Calculated properties

At the DD-RSH-CAM level, a Cs substitutional on Rb (CsRb) in Ta₂NaRbO₆ (P4/mmm, tetragonal) (1-in-4 replacement) shows a calculated maximum gap around the Fermi energy of 4.213 eV and a calculated energy gap between occupied and unoccupied states of 4.213 eV.
According to HSE06, C substituting for N in Ga4NAs2Sb (I-4) (1 in 4) has a calculated maximum gap around the Fermi energy of 0.312 eV and a calculated energy gap between occupied and unoccupied states of 0.000 eV.
According to r2SCAN, a vanadium substitutional on Ge in orthorhombic magnesium germanium nitride (1-in-8 replacement) (remark: doubtful) has a calculated maximum gap around the Fermi energy of 2.214 eV. In the lab, MgGeN2 (Pna21) shows a band gap of 4.28 eV (film, optical transmittance).
According to HSE06+D3(BJ), a neutral Sn vacancy (VSn) in SnHfTe₄ (Cmc2₁, orthorhombic) (36-atom supercell) has a calculated maximum gap around the Fermi energy of 0.615 eV and a calculated energy gap between occupied and unoccupied states of 0.000 eV.
According to HISS, a neutral F vacancy in CsClF2 (Pnnm) (32-atom cell) (remark: doubtful) has a calculated maximum gap around the Fermi energy of 4.279 eV.
At the HSE06 level, a Si substitutional on In (SiIn) in AlInBeSe₄ (I-4, tetragonal) (1-in-8 replacement) shows a calculated maximum gap around the Fermi energy of 2.339 eV and a calculated energy gap between occupied and unoccupied states of 0.000 eV.
According to DD-r2SCANH, a neutral Fr interstitial (Frᵢ) in InScFr₂Cl₆ (Fm-3m, cubic) (30-atom supercell) has a calculated maximum gap around the Fermi energy of 3.135 eV and a calculated energy gap between occupied and unoccupied states of 0.000 eV.
According to HSE06, Se substituting for P (site 4 of 10) in BaSi7P10 (P1) (5% Se) has a calculated maximum gap around the Fermi energy of 1.213 eV and a calculated energy gap between occupied and unoccupied states of 0.000 eV.
At the HSE06 level, a neutral In vacancy (VIn) in InZnNO (Pca2₁, orthorhombic) (32-atom supercell) shows a calculated maximum gap around the Fermi energy of 1.540 eV, a calculated energy gap between occupied and unoccupied states of 1.540 eV, a total magnetic moment per cell of 3 Bohr magnetons and a max. atomic spin moment ms of 0.720 Bohr magnetons.
At the HSEsol level, Si substituting for P in Na3MgHP2O8 (P-1) (1 in 6) (remark: doubtful: the cell isn't fully relaxed) shows a calculated maximum gap around the Fermi energy of 5.186 eV, a calculated energy gap between occupied and unoccupied states of 1.546 eV, a total magnetic moment per cell of 1 Bohr magnetons and a max. atomic spin moment ms of 0.562 Bohr magnetons.
At the PBEsol level, Hf substituting for V in wolframite-type InVO4 (P2/c) (1 in 4) (remark: doubtful) shows a calculated maximum gap around the Fermi energy of 1.855 eV.
According to MS-B86bl, magnesium orthosilicate (P-3m1, trigonal) has a calculated maximum gap around the Fermi energy of 5.432 eV and a calculated energy gap between occupied and unoccupied states of 5.432 eV. When Mg2SiO4 (forsterite, olivine, Pnma) is measured, the band gap is 8.8 eV (approximate).
According to HSE06, a neutral Ga vacancy (site 1 of 3) in InGa5AsSb5 (P2) (24-atom cell) has a calculated maximum gap around the Fermi energy of 0.266 eV and a calculated energy gap between occupied and unoccupied states of 0.000 eV.
According to HSE06, Ca substituting for Mg in MgNi2O4 (I41/amd) (1 in 4) has a calculated maximum gap around the Fermi energy of 1.692 eV, a calculated energy gap between occupied and unoccupied states of 1.692 eV, a total magnetic moment per cell of 8 Bohr magnetons and a max. atomic spin moment ms of 0.921 Bohr magnetons.
According to HSE06, an In substitutional on Sn (InSn) (site 1 of 2) in Si₃Ge₂Sn (Pmm2, orthorhombic) (1-in-4 replacement) has a calculated maximum gap around the Fermi energy of 0.409 eV and a calculated energy gap between occupied and unoccupied states of 0.000 eV.
According to HSE06, LiH2OCl (Pmma) has a calculated maximum gap around the Fermi energy of 6.768 eV and a calculated energy gap between occupied and unoccupied states of 6.768 eV.
At the evGW0@r2SCAN level, chalcopyrite zinc tin phosphide (I-42d, tetragonal) shows a calculated maximum gap around the Fermi energy of 1.547 eV and a calculated energy gap between occupied and unoccupied states of 1.547 eV. Experimentally, ZnSnP2 (I-42d) has a band gap of 1.66 eV (298 K, direct).
According to LDA, a neutral Se-on-Ag antisite (SeAg) (site 2 of 2) in ZrAg₂Rb₂Se₂Te₂ (C2, monoclinic) (36-atom supercell) has a calculated maximum gap around the Fermi energy of 1.222 eV and a calculated energy gap between occupied and unoccupied states of 0.000 eV.
At the DD-r2SCANH level, SnSc₆MgN₈ (P-42m, tetragonal) shows a calculated maximum gap around the Fermi energy of 3.487 eV and a calculated energy gap between occupied and unoccupied states of 3.487 eV.
At the HSE06 level, a Sb substitutional on Te (SbTe) (site 7 of 7) in Zn₅Cd₂Te₇ (P1, triclinic) (1-in-14 replacement) shows a calculated maximum gap around the Fermi energy of 1.691 eV and a calculated energy gap between occupied and unoccupied states of 0.000 eV.
According to HSE06+D3(BJ), neutral interstitial F (Fᵢ) in Bi₂Sb₂Se₃Te₃ (C2/m, monoclinic) (30-atom supercell) has a calculated maximum gap around the Fermi energy of 0.708 eV and a calculated energy gap between occupied and unoccupied states of 0.000 eV.
According to DD-PBE0, a neutral Te vacancy (VTe) in Rb₂TeSe₂ (Cc, monoclinic) (30-atom supercell) (remark: doubtful: a hybrid seldom loses a moment, so this one has probably kept a false state from its start) has a calculated maximum gap around the Fermi energy of 0.926 eV, a total magnetic moment per cell of 0.000 Bohr magnetons and a max. atomic spin moment ms of 0.206 Bohr magnetons.
According to BEEF-vdW, a neutral Pd-on-Ca antisite in CaPdO3 (Cmcm) (30-atom cell) has a calculated maximum gap around the Fermi energy of 0.216 eV and a calculated energy gap between occupied and unoccupied states of 0.216 eV.
At the GAM level, tetragonal strontium hafnate (I4/mcm, tetragonal) shows a calculated maximum gap around the Fermi energy of 4.098 eV and a calculated energy gap between occupied and unoccupied states of 4.098 eV. In the lab, SrHfO3 (cubic perovskite, Pm-3m) shows a band gap of 6.1 eV.